LuCo in Pm$\bar{3}$m
functional: HSE06 hybrid DFT
remark: doubtful: a missing or small moment may come from starting with too little spin, or none
maximum local spin moment: 0.001 μ_B

C$_6$H$_{18}$Cr$_2$N$_{12}$ in R$\bar{3}$, -0.8% uniaxial strain along [1-100]
functional: rVV10
maximum local spin moment: 2.663 μ_B
strain energy: 0.042 meV/atom
uniaxial stress σ (positive in tension): -0.177 GPa

Cu$_2$MnSiS$_3$Se in Cm, at 7.5 GPa
functional: rSCAN
maximum local spin moment: 4.291 μ_B

ScMnAsO in P4/nmm, spins parallel
functional: GGA-PBEsol
maximum local spin moment: 1.611 μ_B
electronic DOS in a window of about ±0.4 eV centered on the Fermi energy: 0.379 states/eV per atom
near-E$_F$ spin polarization: -25.79 %

Cs$_2$MnF$_6$ in P$\bar{3}$m1, -2% biaxial strain in the (0001) plane
functional: B1WC
maximum local spin moment: 2.810 μ_B

trigonal K$_3$ErV$_2$O$_8$
functional: r2SCAN+SOC
maximum local spin moment: 2.864 μ_B
maximum on-site orbital magnetic moment (absolute value): 0.961 μ_B

Cs$_2$FeF$_5$ in P4/mmm, on the lattice of Rb2FeF5
functional: B1WC
maximum local spin moment: 4.234 μ_B

MnTiVSe$_4$ in Cm, spins up-up-down-down
functional: r2SCAN meta-GGA
maximum local spin moment: 4.305 μ_B

UOS in P4/nmm
functional: PBEsol+SOC
maximum local spin moment: 1.493 μ_B
maximum on-site orbital magnetic moment (absolute value): 2.007 μ_B
experiment: ordered moment 2 μB (PbFCl type, for U)

CsCoCl$_3$ in P6$_3$/mmc, +2.25% biaxial strain in the (0001) plane, other dimensions held
functional: r2SCAN meta-GGA
maximum local spin moment: 2.618 μ_B
strain energy: 3.301 meV/atom
⟨σ$_∥$⟩ (tension positive): 0.398 GPa
experiment: unstrained CsCoCl3 (P63/mmc): ordered moment 3.11 μB (single crystal, for Co, neutron diffraction)

Cd$_2$CrAl$_3$O$_8$ in R$\bar{3}$m
functional: r2SCAN meta-GGA
maximum local spin moment: 2.901 μ_B

MnC18N5H16O4 in P-1, #2, ε_[001] = +1.5%, uniaxial
functional: r2SCAN+SOC
maximum local spin moment: 3.643 μ_B
maximum on-site orbital magnetic moment (absolute value): 0.016 μ_B

Sr$_3$NiN$_3$ in Cmcm
functional: HSE06 hybrid DFT
maximum local spin moment: 0.552 μ_B

EuCuSF in P4/nmm
functional: r2SCAN+SOC
maximum local spin moment: 6.536 μ_B
maximum on-site orbital magnetic moment (absolute value): 0.086 μ_B

VClBr$_3$ in Pmn2$_1$, at 1 GPa
functional: HSE06+D3(BJ)
maximum local spin moment: 1.052 μ_B

Mg$_3$ZnV$_2$O$_8$ in R$\bar{3}$m, +2.4% uniaxial strain along [0001], other dimensions held
functional: r2SCAN meta-GGA
maximum local spin moment: 1.041 μ_B
strain energy: 5.153 meV/atom
uniaxial stress σ (positive in tension): 6.885 GPa

Cu$_2$CdSnO$_4$ in Imm2
functional: r2SCAN meta-GGA
remark: not the ground state
maximum local spin moment: 0.603 μ_B

Mn3HgS4 in Pmm2
functional: HSE12s
remark: not the ground state
maximum local spin moment: 4.594 μ_B

RhSeSO$_8$ in Cm
functional: HSE06+D3(BJ)
maximum local spin moment: 0.548 μ_B

anhydrous copper nitroprusside (FeCuC$_5$N$_6$O), +1.6% biaxial strain in the (110) plane, other dimensions held
functional: r2SCAN meta-GGA
maximum local spin moment: 0.710 μ_B
strain energy: 2.246 meV/atom
⟨σ$_∥$⟩ (tension positive): 1.440 GPa

BaMoAsO$_6$ in P312
functional: HSE06 hybrid DFT
maximum local spin moment: 0.828 μ_B

SrFeAlSe$_4$ in P4/nbm
functional: r2SCAN meta-GGA
maximum local spin moment: 3.755 μ_B

Fe$_6$Al$_2$O in Fm$\bar{3}$m, spins parallel
functional: HSE06 hybrid DFT
maximum local spin moment: 2.992 μ_B

VO$_2$ in I4$_1$/amd
functional: HSE06 hybrid DFT
maximum local spin moment: 1.022 μ_B